Calculated properties

| Formula | Space group | Case | Theory | Remark | Volume [Å³/atom] | lab value |
|---|---|---|---|---|---|---|
| ordered YIn<sub>0.5</sub>Ga<sub>0.5</sub>O<sub>3</sub> | P-6m2 | - | PBE | - | 13.6 | - |
| GeSi5N8 | Pm | +2% uniaxial strain along [100] | GFN1-xTB (tight binding) | - | 11.7 | - |
| Cu<sub>2</sub>As<sub>2</sub>O<sub>7</sub> | C2 | (100) biaxial strain, ε = +1% | SevenNet-l3i5 (machine-learned potential) | not the ground state | 13.3 | unstrained Cu2As2O7 (C2/c): volume 12.40 Å³/atom (293 K, diffraction) |
| ordered Hf<sub>0.25</sub>Ti<sub>0.75</sub>O<sub>2</sub> | C2/m | - | MACE-MPA-0+D3(BJ) (machine-learned potential) | - | 11.0 | - |
| K<sub>2</sub>MgH<sub>4</sub> | I4/mmm | (001) biaxial strain, ε = +3.6% | PBE+D3(BJ) | - | 16.2 | unstrained K2MgH4 (I4/mmm): volume 15.82 Å³/atom (diffraction) |
| TiNbSi4 | F222 | - | PBEsol | - | 14.1 | - |
| AlB<sub>3</sub>N<sub>4</sub> | Imm2 | external pressure of 1 GPa | PET-OMAD-S+D3(BJ) (machine-learned potential) | - | 9.8 | - |
| high quartz (SiO<sub>2</sub>) | - | uniaxial [1-100] strain of +0.5% | AM05 | - | 13.9 | unstrained SiO2 (P6222): volume 13.23 Å³/atom (diffraction) |
| NbS2 | P63/mmc | - | r²SCAN+rVV10 | - | 19.5 | - |
| ZrPb<sub>3</sub>C<sub>4</sub> | Pm | external pressure of 3 GPa | PBE | - | 17.3 | - |
| CoPt2Ni9 | P4/mmm | - | PET-OMat-S (machine-learned potential) | - | 11.7 | - |
| Se | P21/c | - | r²SCAN+D3(BJ) | - | 30.5 | volume 28.47 Å³/atom (173 K, diffraction) |